Simulation summary

At the HSE level, Cu2PbO2 (C2/c, monoclinic) shows a theoretical band gap E_g of 1.49 eV. Experiment gives it a band gap of 1.7 eV (powder, optical measurement).

According to HSE, GaInTeO6 (P312, trigonal) has a theoretical band gap E_g of 3.43 eV.

According to r²SCAN, RhMgSi (Pnma, orthorhombic) has a theoretical band gap E_g of 0.00 eV.

At the r2SCAN+rVV10 level, HgNa2O2 (I4/mmm, tetragonal) shows a theoretical band gap E_g of 2.00 eV.

At the DD-r2SCANH with spin-orbit coupling level, VCuK2Se4 (Fddd, orthorhombic) shows a theoretical band gap E_g of 2.27 eV.

According to r2SCAN+rVV10, NbSiAs (P4/nmm, tetragonal) has a theoretical band gap E_g of 0.00 eV. Measurements on it find a band gap of 0 eV (PbFCl type, a metal, no gap).

According to r2SCAN+rVV10, PtW (Pmma, orthorhombic) (no spin) has a theoretical band gap E_g of 0.00 eV.

At the r2SCAN+rVV10 level, BiBa3O (Pm-3m, cubic) shows a theoretical band gap E_g of 0.00 eV.

At the HSE level, Zr3PbSi4O16 (P-4m2, tetragonal) shows a theoretical band gap E_g of 3.44 eV.

According to HSE, HgBiO2Cl (R-3m, rhombohedral) has a theoretical band gap E_g of 3.13 eV.

According to DD-r2SCANH with spin-orbit coupling, BAs (R3m) has a theoretical band gap E_g of 1.83 eV. As measured, BAs (zincblende, F-43m) has a band gap of 1.82 eV.

According to r²SCAN, Sr3NaSbO6 (R-3c, rhombohedral) has a theoretical band gap E_g of 3.80 eV.